Compound & Symmetry & System & observed & Functional & Calculated energy gap [eV] \\
\hline
triclinic dimagnesium diborate & P$\bar{1}$ & - & - & PBE0@PBE & 7.73 \\
Br1 C1 I1 N1 Y2 & - & two-dimensional (2D) nanosheet, at the lattice parameters of La$_{2}$CNIBr & - & DFT (PBEsol) & 0.00 \\
cubic strontium monoselenide & Fm$\bar{3}$m & at the lattice parameters of SrS & unstrained SrSe (NaCl type, Fm-3m): band gap = 3.81 eV (single crystal, 2 K, indirect, X conduction band to Γ valence band) & PBE+D3(BJ) & 1.80 \\
NaPO3 & R-3c & +3% biaxial strain in the (0001) plane, other dimensions held & - & DFT (r2SCAN) & 4.15 \\
TaMoN2 & Imm2 & - & - & DFT (r2SCAN) & 0.00 \\
Ga1 In3 S1 Se3 & - & two-dimensional (2D) nanosheet, under an in-plane biaxial strain of -1.2% & - & DFT (PBEsol) & 1.66 \\
cubic potassium thallium chromium fluoride KTlCr$_{2}$F$_{6}$ & Fm$\bar{3}$m & +2% isotropic strain within the (001) plane & - & DFT (PBEsol) & 0.00 \\
orthorhombic zirconium titanate & Pmn2$_{1}$ & - & ZrTiO4 (alloy, Pbcn): band gap = 3.65 eV (diffuse reflectance at room temperature) & DFT (PBE) & 3.31 \\
TiMoN2 & P-3m1 & P-3m1 order with 25% unlike pairs & - & DFT (PBE) & 0.00 \\
orthorhombic copper antimony diselenide & Pnma & at the lattice parameters of CuSbS$_{2}$ & unstrained CuSbSe2 (Pnma): optical gap = 1.05 eV & LDA+U & 0.27 \\
rhombohedral Pb7 S4 Se3 & R$\bar{3}$m & R$\bar{3}$m chemical order, 29% hetero-pairs & - & DFT (PBEsol) & 0.17 \\
rhombohedral lithium tantalum oxide Li$_{7}$TaO$_{6}$ & R3 & at the lattice parameters of Li$_{7}$BiO$_{6}$ & - & HSE06@PBE & 6.31 \\
BiInP2 & Cm & - & - & DFT (PBE) & 0.00 \\
Al2NI & P-6m2 & on the lattice of Ga2NI & - & DFT-LDA & 0.00 \\
tetragonal manganese platinum arsenide Mn$_{3}$PtAs & P$\bar{4}$m2 & - & - & DFT (PBEsol) & 0.00 \\
monoclinic C1 Hf1 N1 Zr1 & Cm & - & - & revPBE & 0.00 \\